{"formula": "Nb4W2Ta3", "sg": "P-3m1", "case": "on the lattice of Nb4W2Mo3", "xc": "vdW-DF-C09", "remark": "doubtful", "mean density of states in a window of roughly ±0.2 eV centred on EF [states/eV per atom]": 0.954}
{"formula": "cubic Co3Ni", "sg": "Pm-3m", "case": "at 8 GPa", "xc": "MEAM (force field)", "enthalpy difference with respect to the P-6m2 structure [meV atom⁻¹]": -6.10}
{"formula": "CuSi", "sg": "F-43m", "xc": "DFT-PBEsol", "computed band gap [eV]": 0.00}
{"formula": "orthorhombic Ca2LiAuIn4", "sg": "Amm2", "xc": "DFT-PBEsol", "volume per atom [A^3/atom]": 23.2}
{"formula": "hexagonal CrV3C2N2", "sg": "P-6m2", "xc": "MACE-MPA-0 (machine-learned potential)", "E_f [eV atom⁻¹]": -0.45}
{"formula": "rhombohedral Hf2CrMn3", "sg": "R-3m", "case": "+2.4% biaxial strain in the (10-10) plane", "xc": "DFT-PBEsol", "magnetization M [μB/atom]": 0.30}
{"formula": "GaAl2N3", "sg": "Amm2", "case": "on the lattice of InAl2N3", "xc": "DFT-HSE06", "computed band gap [eV]": 2.62, "measured": "GaAl2N3 (alloy, P63mc): band gap 4.87 eV (film, optical transmittance and reflectance)"}
{"formula": "hexagonal SrCoSb", "sg": "P63/mmc", "case": "on the lattice of SrPdSb", "xc": "PBEsol+DMFT", "maximum long-time d-shell magnetic moment in the paramagnetic phase [μB]": 1.821, "largest instantaneous d-electron local moment [μB]": 1.904}
{"formula": "SnS2", "sg": "Fd-3m", "case": "at 1 GPa", "xc": "PBEsol+D3(BJ)", "CBM effective mass [m0]": 0.34}
{"formula": "orthorhombic Y2GaAl4Si", "sg": "Amm2", "case": "+1.5% biaxial strain in the (001) plane", "xc": "DFT-r2SCAN", "d_max from Al to its first coordination shell [Å]": 3.509, "relative change in the (001) interplanar spacing [%]": -1.504}
{"formula": "monoclinic ordered Mo0.75W0.25O3", "sg": "Cm", "case": "+2% biaxial strain in the (001) plane", "xc": "rev-vdW-DF2", "computed smallest direct gap [eV]": 1.835}
{"formula": "rhombohedral Ba2MgB2O6", "sg": "R-3m", "xc": "SOGGA", "volume per atom [A^3/atom]": 12.1, "measured": "volume 12.38 Å³/atom (diffraction)"}